Calculated properties

formula; symmetry; system; method; remark; volume [Å³/atom]; expt.
YTeF; P6₃/mmc; +2.4% uniaxial strain along [11-20]; HSE06; -; 24.7; -
ordered Sc₀.₂Al₀.₈N; Immm; -2.4% biaxial strain in the (001) plane; MACE-MPA-0 (machine-learned potential); -; 8.8; -
RhPt₂Cu₄Ni; I4/mmm; -0.5% biaxial strain in the (001) plane; PET-OMat-S (machine-learned potential); -; 13.0; -
CsCl-type LaSb; -; -; MS-PBEl; -; 30.8; LaSb (Fm-3m): volume 34.35 Å³/atom (diffraction)
Fe₃Ni; Pm3̄n; -; PET-OMat-S (machine-learned potential); -; 11.7; -
Ba₂SO; Pnnm; -; PBEsol; -; 26.5; -
orthorhombic perovskite PbZrO₃; Pbam; -; r2SCAN; -; 14.4; volume 14.25 Å³/atom (300 K, diffraction)
Li4SiGeS6; Cm; +1.5% biaxial strain in the (001) plane; SOGGA; -; 19.5; -
Au₈Ba₂Bi₃Sb; Pm; -; PET-MAD-S 1.6 (machine-learned potential); doubtful: it relaxed to a cell whose proportions differ from the given one's by over 8%; 26.0; -
InB₆As₇; R3; -; SOGGA; -; 15.1; -
ScZr₂In₃; Cmmm; -; PBEsol; -; 21.3; -
Ni₅Sn; C2/m; spins ferromagnetic; PBEsol; -; 11.7; -
delafossite LuAgO₂; -; -; TM; -; 15.7; -
La2Sn2O7; Fd-3m; -3% uniaxial strain along [001]; PBEsol; -; 13.7; -
SrAg₂S₂; I4₁/amd; +0.75% uniaxial strain along [100]; r2SCAN; -; 24.0; -
NaZn₂AlSe₄; Ama2; -; PBEsol; -; 24.4; -
HfZr3Sb2P2; P3m1; -; HSE06; -; 20.8; -
MgHgBeS₃; P3m1; -; PET-MAD-S 1.6+D3(BJ) (machine-learned potential); -; 20.5; -
Pt8Zr; I4/mmm; -; r²SCAN+SOC; -; 15.7; -
La4Y3AlO12; P-1; +2.4% biaxial strain in the (100) plane; PET-OMAD-S (machine-learned potential); -; 14.6; -
Al7P2As4Sb; R3m; at 4 GPa; TM; -; 21.7; -
W₄IrPt₃; Fmm2; -; PBEsol; -; 14.9; -
β-O; -; at 0.5 GPa; r²SCAN+D3(BJ); doubtful: the pseudopotential, basis or grid may have caused an error; 15.9; -
PtPd₄Ag₃Au; Imm2; -; MACE-MPA-0 (machine-learned potential); -; 16.5; -
C₉H₅F₃MoO₃; P1; at 4 GPa; rVV10; -; 10.0; C9H5F3MoO3 (P1) at ambient pressure: volume 12.06 Å³/atom (123 K, diffraction)
In₅GaP₄Sb₂; Cm; -; PET-OMat-S (machine-learned potential); -; 28.5; -
corundum-type Mg4Ta2O9; P-3c1; -; SevenNet-0 (machine-learned potential); -; 11.1; volume 10.82 Å³/atom (diffraction)
Ti₂Sn; P6₃/mmc; +1.2% biaxial strain in the (10-10) plane; LDA; -; 17.4; unstrained Ti2Sn (P63/mmc): volume 17.81 Å³/atom (diffraction)
Ag₂HfSe₃; Cmc2₁; -; MACE-MPA-0 (machine-learned potential); -; 28.5; -
Mn₂CrSi; I4/mmm; -; LDA; doubtful; 10.6; -
ordered Ba₀.₇₅Ca₀.₂₅Te₀.₅Se₀.₅; Ima2; -; r2SCAN; -; 37.5; -
chalcopyrite MgGeP₂; -; at 1.5 GPa; HSE06; -; 21.5; -